At the PBE+D3(BJ) level, a two-dimensional (2D) nanosheet of monoclinic InGa₂Se₂S (Cm) (2 ML) (remark: doubtful) shows a CBM depth below vacuum of 4.16 eV.
At the WC level, CuAu-type MgIn shows a density of states within about 0.2 eV of the Fermi energy of 0.394 states/eV per atom and a Fermi velocity averaged over the Fermi surface of 12.91 10⁵ m/s.
At the PBE+D3(BJ) level, a sheet of LuLaTe6 (Amm2) (1 layer) (remark: doubtful) shows a work function Φ of 4.86 eV.
At the r²SCAN level, a neutral H interstitial in Ge5SiN8 (I-4) (28-atom cell, from the pure elements) (remark: doubtful: it includes the strain energy of another functional's geometry) shows an energy of formation of 2.51 eV.
According to PBEsol, In4PAsSb2 (Cm) (under +3% of biaxial strain in the (001) plane (on the ordered crystal's own axes)) has a density of states within about 0.4 eV of the Fermi energy of 0.081 states/eV per atom.
According to PBEsol, Sb substituting for P in a sheet of P (1 in 32) (remark: doubtful) has an ionization potential (IP) of 6.07 eV.
According to PBEsol, zinc-blende ZnSe (F-43m) has a volume of 22.3 Å³/atom. Experimentally, ZnSe (F-43m) has a volume of 22.55 Å³/atom (diffraction).
According to r²SCAN, oxygen-site nitrogen (N_{O}) (site 3 of 6) in orthorhombic TaVO₅ (tantalum vanadium oxide) (Pmm2) (5% N substitution) has a total spin magnetic moment of the cell of 1 μB.
According to PET-MAD-S 1.6+D3(BJ) (machine-learned potential), In3Ga3Se4Te2 (Cm) has a volume of 28.8 Å³/atom.
According to PBE, nickel-site gallium (Ga_{Ni}) (next to 2 Cu and 6 Sn) in monoclinic Ni-Au-Cu-Sn compound Ni₂AuCuSn₄ (P2/m) (1/8 substitution) has a density of states within about 0.4 eV of the Fermi energy of 0.405 states/eV per atom.
At the PBE level, rhombohedral MoPBr (R3m) shows a density of states within about 0.2 eV of the Fermi energy of 0.174 states/eV per atom and a Fermi velocity averaged over the Fermi surface of 3.093 10⁵ m/s.
According to r²SCAN, the (112̄0) surface plane of trigonal InGaAlAs₃ (indium gallium aluminum arsenide) (P3m1) (4.2 Å thick) has a γ_surf of 0.54 J/m2.
At the r²SCAN level, the (112̄0) surface plane of rhombohedral Ca₂N (calcium nitride) (R3̄m) (8.9 Å thick) shows a γ_surf of 0.94 J/m2.
At the BLYP level, cubic ordered Sn₀.₆₂₅Si₀.₃₇₅ (P4̄3m) shows a theoretical bandgap of 0.00 eV.
According to PBEsol, tin-site bismuth (Bi_{Sn}) in orthorhombic MgZnSnO₄ (magnesium zinc tin oxide) (Imma) (1/4 substitution) has an a of 6.097 Å, a lattice constant b of 6.316 Å, a cell length c of 8.735 Å, a mean dopant–neighbour distance over the 6 closest atoms of 2.223 Å and a change in average atomic volume of 2.363 %.
According to GFN1-xTB (tight binding), sulfur-site antimony (Sb_{S}) in 1T-TiS₂ (P3̄m1) (1-in-18 doping, with +1.5% equibiaxial strain parallel to (0001)) (remark: doubtful: it relaxed to a cell whose proportions differ from the given one's by over 8%) has a density of states within about 0.4 eV of the Fermi energy of 0.767 states/eV per atom.